Simulation summary

formula  symmetry  case  measured  method  remark  result
PtNi6Zn2  C2/m  (100) surface, 15.1 Å film  -  vdW-DF  -  workfunction 3.9 eV
Pt2 Rh5(100) slab  I4/mmm  5.4 Å thin film  -  r2SCAN+SOC  doubtful: it includes the strain energy of another functional's geometry  γ_surf 2.3 J m-2
Ba7 Bi3 O2  I4/mmm  -  -  LDA  -  density of electronic states g(E) within roughly 0.4 eV on either side of the Fermi level 0.498 states/eV per atom
CdO  Pm-3n  -  CdO (Fm-3m): volume = 12.94 Å³/atom (diffraction)  MACE-MPA-0 (machine-learned potential)  -  V/N 21 Å³ per atom
Ag1 B1 C4 N4  P-43m  Zn replacing N, 1 in every 16 substituted  -  r²SCAN  -  net spin magnetic moment per cell 1 μB
Ge1 In2 Mg1 N4  I-42m  Al replacing Mg, 1 in every 5 substituted  -  PET-OMat-S (machine-learned potential)  -  substitution energy -0.5 eV
Ge1 Ni3 Si2 Ti3  -  (10-10)-oriented film, ~10 Å thick, indexed on the ordered crystal's axes, outermost Si replaced by Sn  -  HSE06  -  calculated Eg 0.0 eV
Fe1 Ga3  P42/mnm  Se replacing Ga (3-fold site), 1 in every 24 substituted  -  r²SCAN  doubtful  lattice parameter a 6.204 Å; lattice parameter c 6.496 Å; average bond length at the dopant site (3 nearest neighbors) 2.431 Å; change in average atomic volume 0.620 %
P1 V3  I-4  -  -  HSE06  -  calculated Eg 0.0 eV
BaPd4B  Pnma  neutral Pd interstitial, 24-atom cell, from the pure elements  -  LDA  doubtful: it includes the strain energy of another functional's geometry  E_form 2.2 eV
C1 Ge1  P2/m  two-dimensional crystal, layer number N = 1  -  LDA  -  electron affinity χ 4.5 eV
Ba1 Ga2 Si2(100) slab  Cmcm  4.3 Å thin film  -  r²SCAN  -  average distance from each atom to its closest neighbor 2.582 Å; film thickness (nucleus to nucleus) 2.626 Å; shortest interatomic distance 2.390 Å
B1 Pd2(110) slab  Pnnm  6.9 Å thin film  -  r²SCAN  -  workfunction 4.3 eV
Mg2 Pd3 Pt1(010) slab  Cmmm  6.1 Å thin film  -  HSEsol  -  workfunction 4.3 eV
Al2 B6 N5 P3  P3m1  Ge replacing P (site 1 of 3), 16.7% Ge substitution  -  HSE06  -  calculated energy gap between occupied and unoccupied states 0.000 eV
Co1 Ir1 Ni2  P4/mmm  -  -  RPA@PBEsol  doubtful: it includes the strain energy of another functional's geometry  ΔH_mix relative to CoIr3 (Pm-3m) and CoNi3 (Pm-3m) 29.71 meV/atom
τ-MnAl  P4/mmm  As substituting for Al, 1 in 16  -  HSE12s  -  density of electronic states g(E) within roughly 0.4 eV on either side of the Fermi level 0.396 states/eV per atom; spin polarisation in the vicinity of the Fermi level -44.58 %; maximum local spin moment 3.990 μB
Co8 Ir2 Ni1 Pt1  C2  -  -  MACE-MPA-0 (machine-learned potential)  -  bulk modulus 220 GPa
Cd1 Pb2 Sn1 Te4(11-20) slab  R3m  11.2 Å thin film  -  PBEsol  -  electron affinity χ 4.1 eV
ordered ZnSe0.125Te0.875  Cm  neutral Zn-site vacancy (site 4 of 6), cell size N_atoms = 32  -  r²SCAN  -  average outward relaxation of the first-neighbor shell around the defect -0.064 Å; greatest distance moved by any host atom 0.099 Å
ordered Mg0.5Cd0.5Se0.75Te0.25(11-20) slab  R3m  10.8 Å thin film  -  HSE06  -  valence band maximum below the vacuum level 5.9 eV
Au2In6Sn  P-3m1  (10-10) surface, 12.1 Å film  -  PBEsol  -  γ_surf 0.7 J m-2
Hf5 In1(110) slab  P4/mmm  6.6 Å thin film  -  r²SCAN  -  γ_surf 1.7 J m-2
corundum-type V2O3(11-20) slab  -  9.5 Å thin film  -  PBEsol  -  density of electronic states g(E) within roughly 0.2 eV on either side of the Fermi level 0.509 states/eV per atom; spin polarisation in the vicinity of the Fermi level 34.21 %; maximum local spin moment 1.008 μB